DFT results

Task: estimate the r2SCAN meta-GGA result for ordered MgS0.5Te0.5 in No. 31 (under 1.5 GPa).
Answer: lattice constant a 4.248 Å, b 8.608 Å, cell parameter along the c axis 5.865 Å, density ρ 3.225 g/cm3, mean nearest-neighbour (NN) spacing 2.514 Å and average Mg-site bond length (4 nearest neighbors) 2.604 Å

Task: estimate the r2SCAN meta-GGA result for ordered Ga0.6Al0.4P0.8Sb0.2 in No. 160.
Answer: lattice constant a 3.957 Å, cell parameter along the c axis 48.55 Å, density ρ 3.850 g/cm3 and mean nearest-neighbour (NN) spacing 2.387 Å

Task: estimate the HSE06 hybrid DFT result for ordered Cd0.5Hg0.5S in No. 122.
Answer: lattice constant a 5.900 Å, cell parameter along the c axis 11.82 Å, density ρ 6.086 g/cm3, mean nearest-neighbour (NN) spacing 2.553 Å, shortest S nearest-neighbour distance 2.549 Å and longest S–X distance (X = first-shell neighbor) 2.565 Å

Task: estimate the HSE06 hybrid DFT result for ordered SrSe0.25Te0.75 in No. 65.
Answer: lattice constant a 9.330 Å, b 13.19 Å, cell parameter along the c axis 4.659 Å, density ρ 4.707 g/cm3, mean nearest-neighbour (NN) spacing 3.262 Å and average distance from Te to its 6 nearest neighbors 3.319 Å

Q: What does HSE06+D3 give for HfSnSSe3 in No. 156 (under 1 GPa)?
A: The lattice constant a is 3.715 Å, the cell parameter along the c axis is 12.14 Å, the density ρ is 6.481 g/cm3, the mean nearest-neighbour (NN) spacing is 2.629 Å, the shortest Sn nearest-neighbour distance is 2.578 Å and the longest Sn–X distance (X = first-shell neighbor) is 2.665 Å.

Q: What does r2SCAN meta-GGA give for Al6MoWCo4 in I4/mmm?
A: The lattice constant a is 3.974 Å, the cell parameter along the c axis is 19.18 Å, the density ρ is 7.426 g/cm3 and the mean nearest-neighbour (NN) spacing is 2.486 Å.

Task: estimate the HSE06 hybrid DFT result for TiGeO4 in I-4m2 (-1% biaxial strain in the (001) plane).
Answer: lattice constant a 3.655 Å, cell parameter along the c axis 9.728 Å, density ρ 4.714 g/cm3, mean nearest-neighbour (NN) spacing 1.887 Å, shortest Ge nearest-neighbour distance 1.875 Å and longest Ge–X distance (X = first-shell neighbor) 1.896 Å

Task: estimate the r2SCAN meta-GGA result for Hf2ZrC in No. 12.
Answer: lattice constant a 5.664 Å, b 9.781 Å, cell parameter along the c axis 3.285 Å, density ρ 10.31 g/cm3, mean nearest-neighbour (NN) spacing 2.269 Å and average distance from Zr to its 2 nearest neighbors 2.307 Å

Task: estimate the r2SCAN meta-GGA result for SrThBr6 in No. 148.
Answer: lattice constant a 7.207 Å, cell parameter along the c axis 20.28 Å, density ρ 4.363 g/cm3, mean nearest-neighbour (NN) spacing 2.876 Å, shortest Th nearest-neighbour distance 2.849 Å and longest Th–X distance (X = first-shell neighbor) 2.849 Å

Q: What does r2SCAN meta-GGA give for ordered SrAgP0.5As0.5 in No. 38?
A: The lattice constant a is 8.347 Å, the b is 4.475 Å, the cell parameter along the c axis is 7.749 Å, the density ρ is 5.700 g/cm3, the mean nearest-neighbour (NN) spacing is 2.823 Å and the average distance from Sr to its 12 nearest neighbors is 3.321 Å.

Q: What does r2SCAN meta-GGA give for HfPtCu2 in No. 123?
A: The lattice constant a is 3.837 Å, the cell parameter along the c axis is 4.086 Å, the density ρ is 13.82 g/cm3 and the mean nearest-neighbour (NN) spacing is 2.713 Å.

Q: What does r2SCAN meta-GGA give for NbPtGa in F-43m?
A: The lattice constant a is 6.026 Å, the density ρ is 10.86 g/cm3, the mean nearest-neighbour (NN) spacing is 2.609 Å, the shortest Ga nearest-neighbour distance is 2.609 Å and the longest Ga–X distance (X = first-shell neighbor) is 2.609 Å.

Task: estimate the HSE06+D3 result for LaH2Br in No. 166 (under 3 GPa).
Answer: lattice constant a 3.959 Å, cell parameter along the c axis 30.37 Å, density ρ 5.336 g/cm3, mean nearest-neighbour (NN) spacing 2.489 Å, shortest H nearest-neighbour distance 2.299 Å and longest H–X distance (X = first-shell neighbor) 2.655 Å

Q: What does r2SCAN meta-GGA give for BaPd2Sn2 in C2/m?
A: The lattice constant a is 11.61 Å, the b is 4.745 Å, the cell parameter along the c axis is 4.939 Å, the density ρ is 7.699 g/cm3, the mean nearest-neighbour (NN) spacing is 2.812 Å and the β (conventional cell) is 111.2 deg.

Task: estimate the r2SCAN meta-GGA result for MoN2 in No. 187.
Answer: lattice constant a 2.909 Å, cell parameter along the c axis 3.881 Å, density ρ 7.235 g/cm3, mean nearest-neighbour (NN) spacing 1.626 Å, shortest N nearest-neighbour distance 1.395 Å and longest N–X distance (X = first-shell neighbor) 1.395 Å

Task: estimate the r2SCAN meta-GGA result for SnGe2C in No. 160.
Answer: lattice constant a 3.781 Å, cell parameter along the c axis 18.76 Å, density ρ 5.918 g/cm3, mean nearest-neighbour (NN) spacing 2.164 Å, shortest Ge nearest-neighbour distance 1.998 Å and longest Ge–X distance (X = first-shell neighbor) 2.639 Å

Task: estimate the r2SCAN+D3(BJ) result for orthorhombic CuGeO3 in No. 51 (under biaxial strain of +1% in the (001) plane) (remark: not the ground state).
Answer: lattice constant a 8.332 Å, b 2.966 Å, cell parameter along the c axis 4.793 Å, density ρ 5.163 g/cm3, mean nearest-neighbour (NN) spacing 1.790 Å and shortest Cu nearest-neighbour distance 1.938 Å
Measurements on CuGeO3 (Pmma) find a = 8.5, b = 2.93, c = 4.8 Å (diffraction, on the paper's own axes). Measurements on unstrained CuGeO3 (Pmma) find a density of 5.11 g/cm³.

Q: What does r2SCAN meta-GGA give for C16 Zr2Ni?
A: The lattice constant a is 6.469 Å, the cell parameter along the c axis is 5.248 Å, the density ρ is 7.293 g/cm3, the mean nearest-neighbour (NN) spacing is 2.709 Å and the average distance from Ni to its 10 nearest neighbors is 2.726 Å.
Experiment gives it a = 6.509, c = 5.259 Å (303 K, powder XRD) and a density of 7.234 g/cm³ (single crystal, 293 K).

Q: What does r2SCAN meta-GGA give for CaAg2 in Imma?
A: The lattice constant a is 4.678 Å, the b is 7.284 Å, the cell parameter along the c axis is 8.115 Å, the density ρ is 6.146 g/cm3, the mean nearest-neighbour (NN) spacing is 2.902 Å and the shortest Ag nearest-neighbour distance is 2.738 Å.
When it is measured, a = 4.68, b = 7.26, c = 8.14 Å (diffraction, on the paper's own axes).

Task: estimate the r2SCAN meta-GGA result for WP2 in No. 12 (uniaxially strained by -3% along [100]).
Answer: lattice constant a 8.228 Å, b 3.200 Å, cell parameter along the c axis 7.494 Å, density ρ 9.417 g/cm3, mean nearest-neighbour (NN) spacing 2.364 Å and shortest P nearest-neighbour distance 2.157 Å
Experimentally, WP2 (alpha, monoclinic OsGe2-type, C2/m) has a = 8.49, b = 3.162, c = 7.456 Å (single crystal, single-crystal X-ray diffraction, on the paper's own axes). Experimentally, unstrained WP2 (α, C2/m) has a density of 9.3 g/cm³.

Q: What does r2SCAN meta-GGA give for InGa2Sb3 in I-4m2?
A: The lattice constant a is 4.435 Å, the cell parameter along the c axis is 18.86 Å, the density ρ is 5.548 g/cm3, the mean nearest-neighbour (NN) spacing is 2.696 Å, the shortest Ga nearest-neighbour distance is 2.674 Å and the longest Ga–X distance (X = first-shell neighbor) is 2.679 Å.

Q: What does r2SCAN meta-GGA give for ordered Ta0.5Nb0.5As0.5P0.5 in No. 7?
A: The lattice constant a is 4.801 Å, the b is 4.794 Å, the cell parameter along the c axis is 6.264 Å, the density ρ is 9.465 g/cm3, the mean nearest-neighbour (NN) spacing is 2.558 Å and the β (conventional cell) is 112.5 deg.

Q: What does r2SCAN meta-GGA give for ordered AlAs0.5Sb0.5 in No. 115 (uniaxially strained by -1.5% along [110])?
A: The lattice constant a is 4.171 Å, the cell parameter along the c axis is 5.965 Å, the density ρ is 4.011 g/cm3, the mean nearest-neighbour (NN) spacing is 2.532 Å, the shortest As nearest-neighbour distance is 2.499 Å and the longest As–X distance (X = first-shell neighbor) is 2.499 Å.

Task: estimate the r2SCAN+D3(BJ) result for Bi3AsSe6 in No. 160 (under biaxial strain of +2% in the (0001) plane).
Answer: lattice constant a 4.129 Å, cell parameter along the c axis 56.61 Å, density ρ 7.008 g/cm3, mean nearest-neighbour (NN) spacing 2.850 Å, shortest As nearest-neighbour distance 2.710 Å and longest As–X distance (X = first-shell neighbor) 2.890 Å